Simulation summary

1. Au2RuO3 (C2/m): r²SCAN net magnetic moment 0.00 μB/atom
2. rhombohedral MoVO3 (R3c): r2SCAN+U shear modulus 83 GPa, Young's modulus 219 GPa
3. tetragonal Ru3Ge (I-4): r²SCAN density 11.11 g/cm³, energy above competing phases 187 meV/atom, cohesive energy 5.64 eV/atom, states at Fermi level 0.84 per eV per atom
4. rhombohedral Ni2CuBiO6 (R3): r2SCAN+U+rVV10 formation energy -1.01 eV/atom
5. triclinic RbKAgO4N (P-1): r²SCAN net magnetic moment 0.00 μB/atom
6. tetragonal Sn2Al2Co2Mn2Sr (P4mm): r²SCAN largest atomic moment 3.76 μB, magnetisation 0.12 T, size of the spin polarisation at Fermi level 5 %, lead of parallel spins over the best other order -27 meV per magnetic atom
7. orthorhombic MnHoPS (Pmn2_1): r2SCAN+rVV10 (remark: 4f moments left out) net magnetic moment 0.00 μB/atom
8. tetragonal Ga3CuP2S2 (P-4m2), light: 638, lifetime: 1, gap: G0W0, bands: semilocal: AMSET (on r2SCAN's bands) mobility of electrons in the cell 745.9 cm²/(V s), mobility of holes in the cell 64.3 cm²/(V s)
9. monoclinic Cu4RbCsF12 (P2_1), (100) face: r2SCAN+rVV10 surface energy 0.70 J/m2
10. tetragonal Rh3Fe2Nb (P4/mmm): r²SCAN (remark: the magnetic order is undecided) net magnetic moment 0.94 μB/atom
11. Ge2TaO6 (P-31m): r²SCAN density 7.69 g/cm³, energy above competing phases 174 meV/atom, cohesive energy 5.73 eV/atom, states at Fermi level 0.26 per eV per atom
12. tetragonal Ni4TiP2 (P4_2/mnm): r²SCAN volume 11.5 Å³/atom
13. tetragonal Fe5Nb4MgSb5 (I-4): r²SCAN (remark: the magnetic order is undecided) largest atomic moment 1.86 μB, magnetisation 0.13 T, size of the spin polarisation at Fermi level 100 %, lead of parallel spins over the best other order 3 meV per magnetic atom
14. Mn3SnC (Pm-3m): r²SCAN largest atomic moment 3.04 μB, magnetisation 0.00 T, size of the spin polarisation at Fermi level 0.00 %, lead of parallel spins over the best other order -86 meV per magnetic atom; vs lab value: ordered moment = 2.4 μB (cubic antiperovskite, powder, for Mn, neutron diffraction), saturation moment per atom = 0.234 μB (cubic antiperovskite, powder, 5 K, SQUID magnetization)
15. coulsonite (V2FeO4): HSE06+D3 formation energy -2.45 eV/atom
16. monoclinic ZnSr2I6 (Pc): r²SCAN formation energy -1.52 eV/atom
17. monoclinic Cr2Si5O12 (C2): r2SCAN+U volume 13.2 Å³/atom
18. rhombohedral BiPt3IrHfSc3Sb3 (R3m), (10-11) face: r²SCAN (remark: may be polar) surface energy 1.46 J/m2
19. triclinic MoBiO3 (P-1): r2SCAN+rVV10 calculated band gap 0.00 eV
20. rhombohedral AlBe3Ni8Si4 (R3): r²SCAN shear modulus 108 GPa, Young's modulus 273 GPa
21. monoclinic Ni4Ge3Si (P2_1/m): r²SCAN net magnetic moment 0.00 μB/atom
22. Sr4TiV3O12 (Im-3m): r²SCAN bulk modulus 195 GPa
23. triclinic AgInO5As (P-1): r2SCAN+rVV10 volume 12.6 Å³/atom
24. La2FeNi9 (Immm): r²SCAN net magnetic moment 0.49 μB/atom
25. tetragonal MoNb2O6 (P4_2/mnm): r²SCAN largest atomic moment 1.05 μB, magnetisation 0.00 T, lead of parallel spins over the best other order -67 meV per magnetic atom
26. orthorhombic Mn3Ni2Mg3O8 (C222), (100) face: r2SCAN+U surface energy 0.97 J/m2
27. tetragonal BiWNb6 (P4/nmm): r²SCAN volume 19.4 Å³/atom
28. orthorhombic CoMgTe3 (Pmn2_1): r2SCAN+rVV10 volume 24.0 Å³/atom
29. orthorhombic PuTh2La2 (Immm): r2SCAN+rVV10 bulk modulus 33 GPa
30. monoclinic Ti8C2N3 (C2/m): r²SCAN bulk modulus 192 GPa
31. triclinic NiCu2O3 (P-1): r2SCAN+U density 6.49 g/cm³, energy above competing phases 39 meV/atom
32. triclinic MoTaO (P-1): r²SCAN formation energy -1.47 eV/atom